When hexagonal Y5Si3C [P63/mcm, hexagonal] (uniaxial strain ∥ [1-100]: +3.6%) is calculated with PBE, the mean transverse strain ε_trans is -0.874 %.
When trigonal magnesium zinc oxide (MgZn3O4) [P3m1, trigonal] (uniaxial strain ∥ [0001]: -2%) is calculated with HSE06@PBE, the theoretical smallest valence-to-conduction band gap at the same k-point is 2.927 eV. In the lab, Mg0.25Zn0.75O (alloy, wurtzite, P63mc) shows a band gap of 3.8 eV (film, 300 K, optical absorption).
We ran PBE+U on monoclinic VSbO2F2 [C2/c, monoclinic] and found that its maximum atom-resolved spin moment is 1.900 Bohr magnetons.
We ran LDA on hexagonal CoCuSn2 intermetallic [P-6m2, hexagonal] (uniaxial strain ∥ [11-20]: -3%) and found that its D(E) averaged from about 0.2 eV below to about 0.2 eV above EF is 0.770 states/eV per atom, its strain energy per atom is 4.426 meV per atom and its stress along the uniaxial loading direction (positive for tension) is -2.546 GPa.
When tetragonal tantalum niobium carbide (TaNbC2) [P4/mmm, tetragonal] (at a pressure of 5 GPa) is calculated with r²SCAN, the volume per atom is 11.0 Å³/atom.
When a sheet of CdZnBr4 is calculated with PBE, the ionization potential (IP) is 7.15 eV.
We ran PBE on orthorhombic strontium cobalt oxide (SrCo2O3) [Cmmm, orthorhombic] (ferromagnetic) and found that its total magnetic moment per atom is 0.57 Bohr magnetons per atom.
When hexagonal boron nitride ((0001) plane strained biaxially by -4.5%, remaining dimensions unchanged) is calculated with PBE+rVV10L, the electron effective mass m* is 0.62 m₀.
We ran HSE06 on a freestanding sheet of H3OCl and found that its theoretical E_gap is 7.18 eV.
When monoclinic scandium aluminum oxide (ScAl3O6) [Cm, monoclinic] is calculated with PBE, the hole conductivity effective mass (directional harmonic mean) is 0.797 m₀.
We ran MACE-MPA-0 (machine-learned potential) on NaLiTa2Se6 [Cmmm] and found that its G_VRH is 25.61 GPa, its aggregate Young's modulus Y (VRH) is 67.61 GPa, its Poisson's ratio (Voigt–Reuss–Hill average) is 0.320, its polycrystalline longitudinal elastic wave velocity vl is 4.023 km s⁻¹, its polycrystalline shear wave velocity is 2.070 km s⁻¹ and its elastic Debye temperature θD is 239.1 K.
When rhombohedral iron cobalt nickel oxide (FeCo3Ni8O16) [R3m, rhombohedral] is calculated with PBE+U, the heat of formation is -1.24 eV per atom.
When SrMn2Si2 [P4mm] is calculated with PET-OMat-S (machine-learned potential), the volume per atom is 22.8 Å³/atom.
When orthorhombic magnesium zinc sulfide (MgZn3S4) [Amm2, orthorhombic] is calculated with PBE0@PBE, the theoretical E_gap is 4.05 eV. As measured, Zn0.75Mg0.25S (alloy, P63mc) has a band gap of 3.95 eV (film, 300 K, optical transmission).
We ran MACE-MPA-0 (machine-learned potential) on Ba2Hf2Se3Te3 [P-6m2] (remark: without LO-TO splitting) and found that its top zone-centre optical mode is 188 cm-1.
We ran HSE06 on half-Heusler TiCoAs [F-43m] and found that its theoretical E_gap is 1.80 eV.